First-principles data

compound  space group  theory  remark  highest zone-center phonon [cm⁻¹]  expt.
TiGeSi  C2/c  DFT (r2SCAN)  without LO-TO splitting  379  -
AgHgF4  I4/mcm  DFT (r2SCAN)  without LO-TO splitting  432  -
BaB₂Se₄  Cc  r2SCAN+rVV10  without LO-TO splitting  787  -
CrTeSe₄  P2/m  r2SCAN+rVV10  without LO-TO splitting  277  -
CsLi₂(OH)₃  P2₁/m  DFT (r2SCAN)  without LO-TO splitting  3821  -
FeGeMoO₆  P4₂nm  r2SCAN+U  without LO-TO splitting  820  -
Sr₆GaN₅  P6₃/mcm  DFT (r2SCAN)  without LO-TO splitting  646  -
Mg₁₄ZnFeO₁₆  Pmmm  r2SCAN+U  without LO-TO splitting  627  -
tetragonal Nb₅Ge₃  -  DFT (r2SCAN)  without LO-TO splitting  319  -
Y₂MgIrO₆  P2₁/c  DFT (r2SCAN)  without LO-TO splitting  688  -
Y3SbO3  C2/m  DFT (r2SCAN)  without LO-TO splitting  540  -
SrAlTaO₅  C2/c  DFT (r2SCAN)  without LO-TO splitting  941  -
Ca₄RuO₆  R3̄c  DFT (r2SCAN)  without LO-TO splitting  643  -
ZnCrRhO₄  Imma  r2SCAN+U  without LO-TO splitting  651  -
SrMg(SO₄)₂  R3̄  DFT (r2SCAN)  without LO-TO splitting  1178  -
BaIn₂  Imma  DFT (r2SCAN)  without LO-TO splitting  137  -
CaAg₂(SeO₃)₂  C2/m  DFT (r2SCAN)  has imaginary modes; without LO-TO splitting  815  -
RhTiF₆  P1̄  r2SCAN+U  without LO-TO splitting  611  -
Li5Sn2  R-3m  DFT (r2SCAN)  without LO-TO splitting  374  -
InCr2F6  C2  r2SCAN+U  without LO-TO splitting  522  -
Na₂ZrGe₂O₇  P1̄  DFT (r2SCAN)  without LO-TO splitting  926  -
Ga₂(HPO₃)₃ (gallium phosphite)  P6₃/m  DFT (r2SCAN)  without LO-TO splitting  2540  -
RbDyO2  R-3m  DFT (r2SCAN)  without LO-TO splitting  482  -
Mg2OsH6  Fm-3m  DFT (r2SCAN)  has imaginary modes; without LO-TO splitting  2151  -
VGe₂ (vanadium digermanide)  P6₂22  DFT (r2SCAN)  without LO-TO splitting  281  -
Zn₂P₂S₆ (zinc phosphorus trisulfide)  R3̄  r2SCAN+rVV10  without LO-TO splitting  564  Zn2P2S6 (C2/m): highest zone-centre phonon = 578 cm⁻¹ (at room temperature, by Raman spectroscopy, on a single crystal)
FrNbV₂O₈  P3̄m1  r2SCAN+U  without LO-TO splitting  1027  -
monoclinic barium magnesium disilicate  -  DFT (r2SCAN)  without LO-TO splitting  978  -
BaMnO(BO3)  Pnma  r2SCAN+U  without LO-TO splitting  1311  -
CsTmCdTe3  Cmcm  r2SCAN+rVV10  without LO-TO splitting  172  -
Ba₃NiSb₂O₉  P6₃/mmc  r2SCAN+U  without LO-TO splitting  761  -
SrSbF₅  Pbcm  DFT (r2SCAN)  without LO-TO splitting  541  -